Simulation summary

compound; symmetry; case; method; result
zinc manganese fluoride ZnMnF4; No. 109; -; r²SCAN; net magnetization 0.00 Bohr magnetons per atom
magnesium scandium ruthenium oxide Mg2ScRuO6; No. 2; bands: r2scan, kelvin: 600; r2SCAN+DMFT on the frontier bands at 600 K, paramagnetic; "band gap in the paramagnetic state (frontier-band DMFT) 3.2 eV; screened local moment along a single axis in paramagnetic frontier-band DMFT 3 μB; instantaneous local moment √⟨m_z²⟩ from DMFT for the frontier bands 2.99 μB"
B3F3Ga4O9; No. 3; -; r²SCAN; mean atomic volume 9.0 Å³ per atom
ClISc; No. 12; -; r2SCAN+rVV10; "maximum on-site magnetic moment 0.54 μB; saturation magnetic polarisation Js 0.00 T; ferromagnetic stabilization energy relative to the lowest competing magnetic order -2 meV per magnetic atom"
sodium barium tantalum oxide NaBaTa2O6; No. 225; pH: 7; a Pourbaix diagram (r2SCAN, with tabulated energies of ions and oxides); "aqueous decomposition free energy ΔG_pbx at 1.23 V and pH 7 0.32 eV atom⁻¹; fraction of atoms, not counting oxygen and hydrogen, that pass into solution or the gas phase at pH 7 and a potential of 1.23 V 50 %; PBR based on oxygen-containing solid products (pH 7, 1.23 V) 0.6"
cesium gallium hydride CsGaH4; No. 62; -; r²SCAN; mean atomic volume 19.3 Å³ per atom
Li3CaVN3; C2/m; gap: HSE06, wavelength: 589, thickness: 500; r2SCAN+rVV10 with independent particles and HSE06's gap; electronic contribution to the relative permittivity at the independent-particle level 6.71
intermetallic ZrCo4Pt; No. 216; -; r²SCAN; mean atomic volume 13.1 Å³ per atom